Calculated properties

Hg2MgTe3 (I4/mmm, No. 139) by HSEsol => volume 27 Å³ per atom
lithium peroxide (F-43m, No. 216) by DFT (LDA) => density of states within about 0.2 eV of the Fermi level 1.769 states/eV per atom, mean Fermi velocity 1.750 10⁵ m/s, energy relative to the P63/mmc structure 798.8 meV/atom
SnO (Pca21), +1.5% uniaxial strain along [100] by DFT-HSE06 => calculated band gap 2.2 eV [lab value: unstrained SnO (P4/nmm): band gap 0.7 eV]
Cs3H2F (P-3m1, No. 164) by DFT-HSE06 => onset of strong absorption (10 per μm) 4.145 eV, reflectance at 589 nm 5.893 %, refractive index at 589 nm 1.641, extinction coefficient at 589 nm 0.000, refractive index at 193 nm 1.745, extinction coefficient at 193 nm 0.617
Co2NiAl (Fm-3m, No. 225), +0.8% strain applied along the [111] axis by BEEF-vdW => density of states within about 0.2 eV of the Fermi level 0.805 states/eV per atom, mean Fermi velocity 2.609 10⁵ m/s, spin polarisation near the Fermi level -40.61 %, largest spin moment on one atom 1.134 μB, energy relative to the unstrained cell 0.718 meV/atom, uniaxial stress, positive in tension 2.675 GPa
TiCo3B2 (P6/mmm) by DFT-HSE06 (remark: doubtful) => lowest optical phonon at the zone centre (negative if imaginary) 107.2 cm⁻¹
zinc selenate (I4_1/a, No. 88) by DFT-r2SCAN => calculated band gap 2.9 eV
WPtGe (Pnma) by DFT-r2SCAN (remark: doubtful: the cell's symmetry or starting geometry may have kept it from a lower structure) => density of states within about 0.4 eV of the Fermi level 0.568 states/eV per atom, shear modulus (Hill average) 69.27 GPa, Young's modulus (Hill average) 189.8 GPa
Ca4Sn3O10 (I4/mmm) by DFT-HSE06 => density 4.980 g/cm³, mean distance to the nearest neighbour 2.126 Å, lattice constant a 4.020 Å, lattice constant c 27.92 Å, mean distance from the Sn site to its 6 nearest neighbours 2.013 Å
La2PdAuAg4 (P1, No. 1), ordering with P1 symmetry, 67% of pairs unlike by DFT-HSE06 (remark: doubtful: it includes the strain energy of another functional's geometry) => formation energy -0.4 eV per atom
Pb3SnMgTe5 (R3m, No. 160), -3% [11-20] uniaxial strain, lateral dimensions fixed by DFT-r2SCAN => hole mass (harmonic mean over directions) 0.128 m_e, energy relative to the unstrained cell 7.175 meV/atom, uniaxial stress, positive in tension -2.404 GPa
Ta5Sb (P-62m) by DFT-r2SCAN => volume 19 Å³ per atom